[r2SCAN+rVV10] WTe2 (Pmn21): volume = 26 Å³/atom
[HSE06] CaZnSn intermetallic (F-43m): static dielectric constant = 20
[r2SCAN] LiMgCdIn intermetallic (F-43m): share of sunlight that a flat surface absorbs = 28 %, plasmonic quality −ε1/ε2 at 250 nm = 3.98, reflectance at 250 nm = 84 %, transmittance of daylight through a film 10 nm thick = 9 %, contrast of the reflectance between polarisations at 250 nm = 0 points, ratio of the second-greatest to the greatest of the three principal plasma energies = 1
[r2SCAN+rVV10] CrB-type ScSi (Cmcm): magnetic moment = 0.0 μB/atom
[r2SCAN] FeCoP5S (C2/m): magnetic moment = 0.0 μB/atom
[r2SCAN+rVV10] europium tin chloride Eu2SnCl6 (P-62m) (remark: the magnetic order is undecided): largest atomic moment = 6.87 μB, magnetisation = 0.75 T, lead of parallel spins over the best other order = 1 meV per magnetic atom
[r2SCAN] Ca2PdSiI (R3m): density = 4.29 g/cm³, energy above competing phases = -30 meV/atom, cohesive energy = 3.98 eV/atom, states at Fermi level = 0.36 per eV per atom
[r2SCAN] potassium nitride KN3 (P4/mmm): volume = 17 Å³/atom [expt.: KN3 (I4/mcm): volume 16.62 Å³/atom (diffraction)]
[r2SCAN] cesium copper arsenide CsCu4As2 (R-3m): formation energy = -0.2 eV/atom
[r2SCAN+rVV10] AgSn4As4P (R-3m): density = 6.86 g/cm³, energy above competing phases = 74 meV/atom, cohesive energy = 3.28 eV/atom, states at Fermi level = 0.42 per eV per atom
[r2SCAN] Os2Au3Al3 intermetallic (P4/mmm): resistivity at 300 K = 12 μΩ cm
[r2SCAN+rVV10] TlGeCl3 (R3c): magnetic moment = 0.0 μB/atom
[r2SCAN] CaBr2O4 (C2/m) (remark: without LO-TO splitting): highest zone-center phonon = 696 cm-1
[r2SCAN] Li2BC (P-6m2): magnetic moment = 0.0 μB/atom
[r2SCAN+rVV10] LuIrIn (P-62m): magnetic moment = 0.0 μB/atom
[PBE] zirconium osmium telluride ZrOsTe (F-43m): volume = 21 Å³/atom
[Slack's formula on r2SCAN's elastic constants] gallium rhodium oxide GaRhO3 (P63/mmc): lattice thermal conductivity at 300 K by Slack's formula = 13.7 W/(m K)
[PBEsol] TaNb4Sb2Te2 (C2/m): mean linear thermal expansion at 300 K in the full quasi-harmonic approximation by PBEsol = 8.8 10⁻⁶/K, share of the positive part of the expansion at 300 K that modes with a negative Grüneisen parameter cancel, by PBEsol = 0.0 %, mismatch with 8 × 10⁻⁶/K of the mean linear thermal expansion from 300 to 1000 K by PBEsol = 0.8 10⁻⁶/K
[a calculation of effective masses (r2SCAN on HSE06's structure, without spin-orbit coupling)] ilmenite CdSnO3: hole mass in the lightest direction = 2.14 mₑ, hole mass in the heaviest direction = 6.58 mₑ, holes' distance to the next band at their edge = 0.22 eV, least vertical distance from the electrons' band to the next, near its edge, in r2SCAN = 4.46 eV, holes' least distance to the next band, among the states near their edge = 0.00 eV
[r2SCAN] sodium niobium oxide Na3NbO4 (C2): computed least direct gap = 3.41 eV
[HSE06+D3, of the electrons alone, at long wavelengths] 3R-ZrCl2: birefringence = 1.395, refractive index = 2.960
[r2SCAN] lanthanum aluminum sulfide La3AlS6 (Pnn2): volume = 23 Å³/atom
[r2SCAN] hafnium molybdenum boride Hf2MoB6 (R-3m): magnetic moment = 0.0 μB/atom
[r2SCAN+rVV10] SbI3 (C2/m): density = 5.03 g/cm³, cohesive energy = 2.14 eV/atom [expt.: SbI3 (R-3): density 4.85 g/cm³, cohesive energy 1.73 eV per atom (heats of formation)]